Calculated properties

Ti5Ir (Cmmm) by SevenNet-l3i5 (machine-learned potential) -> mean atomic volume 16.4 Å³/atom
NbRuNiCu (Pmmm) by r2SCAN -> mean atomic volume 13.2 Å³/atom
WMoSSe3 (Pmn21) by rVV10 -> mean atomic volume 20.7 Å³/atom
BaMgS2O8 (P-3m1) by MS-B86bl -> mean atomic volume 14.8 Å³/atom
Rb2TeO3 (P321), -1.5% biaxial strain in the (0001) plane by PET-OMAD-S (machine-learned potential) -> mean atomic volume 22.6 Å³/atom [experiment: unstrained Rb2TeO3 (C2/m): volume = 22.73 Å³/atom (diffraction)]
In4GaP3As2 (R3m), +3% uniaxial strain along [11-20] by GFN1-xTB (tight binding) -> mean atomic volume 26.2 Å³/atom
Pd8Al (I4/mmm) by PBEsol -> mean atomic volume 14.4 Å³/atom
SnO2 (I-4) by PBEsol -> mean atomic volume 23.0 Å³/atom [experiment: SnO2 (P42/mnm): volume = 11.91 Å³/atom (diffraction)]